Computed values

Crystal; Symmetry; Functional; Volume per atom [Å^3/atom]; observed
In6TeSe2S3; P3m1, No. 156; HSE06+D3; 29.5; -
antiperovskite InSc3N; -; r2SCAN-L; 17.7; volume 17.60 Å³/atom (diffraction)